Computed values

Formula  Space group  Case  experimental value  Method  Remark  Result
Pt3S4  C2/m  -  -  rev-vdW-DF2  -  density of states within about 0.2 eV of the Fermi energy 0.427 states/eV per atom
Zr2Ru6C  No. 225  same cell size and shape as Ti2Ru6C  -  AM05  -  density of states within about 0.2 eV of the Fermi energy 0.829 states/eV per atom
HfTiSe2Te2  No. 164  -  -  rev-vdW-DF2  doubtful  density of states within about 0.2 eV of the Fermi energy 0.488 states/eV per atom
WC-type NbN  P-6m2  +4.5% shear strain between [11-20] and [1-100]  -  r2SCAN  -  density of states within about 0.2 eV of the Fermi energy 0.077 states/eV per atom; ΔE vs. the undeformed cell 13.78 meV/atom; stress in shear 9.089 GPa
Fe2AlB2  Cmmm  +2.4% biaxial strain in the (001) plane, other dimensions held  unstrained Fe2AlB2 (Cmmm): ordered moment = 1.3 μB (for Fe, 8 K, neutron powder diffraction)  PBEsol  -  density of states within about 0.2 eV of the Fermi energy 0.524 states/eV per atom; spin polarization ratio near the Fermi energy -18.06 %; maximum site-projected spin moment 1.239 μ_B; mean in-plane stress σ_∥ (positive = tensile) 12.21 GPa
Zr4MnPdP2  No. 6  -  -  PBEsol  -  density of states within about 0.2 eV of the Fermi energy 0.790 states/eV per atom; spin polarization ratio near the Fermi energy -5.46 %; maximum site-projected spin moment 1.694 μ_B
Ta3CoBi  No. 11  -  -  HSE06  -  density of states within about 0.2 eV of the Fermi energy 0.409 states/eV per atom
GaBNSb  No. 35  same cell size and shape as GaBNAs  -  rev-vdW-DF2  -  density of states within about 0.2 eV of the Fermi energy 0.121 states/eV per atom
Hf2TaMn3  R-3m  -  -  optPBE-vdW  -  density of states within about 0.2 eV of the Fermi energy 0.900 states/eV per atom; spin polarization ratio near the Fermi energy 32.91 %; maximum site-projected spin moment 0.982 μ_B
CoPtNi2Si4  No. 107  same cell size and shape as CoPtNi2Al4  -  MS-B86bl  -  density of states within about 0.2 eV of the Fermi energy 0.390 states/eV per atom
NbSnS2Se2  No. 160  under 3 GPa  -  r2SCAN+D3(BJ)  -  density of states within about 0.2 eV of the Fermi energy 0.638 states/eV per atom
cubic BaFeO3  -  [001] axis strained uniaxially by +1.2%  -  TM  -  density of states within about 0.2 eV of the Fermi energy 0.231 states/eV per atom; spin polarization ratio near the Fermi energy -17.18 %; maximum site-projected spin moment 2.948 μ_B; ΔE vs. the undeformed cell 1.024 meV/atom; tension-positive uniaxial stress 2.273 GPa
Mg4Pt3In  P4/mmm  -  -  PBEsol  -  density of states within about 0.2 eV of the Fermi energy 0.310 states/eV per atom
Sc4PdPt2Ga  R-3m  -0.75% uniaxial strain along [0001]  -  r2SCAN  -  density of states within about 0.2 eV of the Fermi energy 0.519 states/eV per atom; ΔE vs. the undeformed cell 0.519 meV/atom; tension-positive uniaxial stress -1.155 GPa
CoAu4Cu3  No. 47  -  -  HSE06  doubtful: the cell isn't fully relaxed  density of states within about 0.2 eV of the Fermi energy 0.199 states/eV per atom; spin polarization ratio near the Fermi energy -3.91 %; maximum site-projected spin moment 2.386 μ_B
D1a MoNi4  -  under uniaxial strain of +1.5% in the [110] direction, other dimensions fixed  -  r2SCAN  -  density of states within about 0.2 eV of the Fermi energy 0.986 states/eV per atom; ΔE vs. the undeformed cell 2.627 meV/atom; tension-positive uniaxial stress 5.307 GPa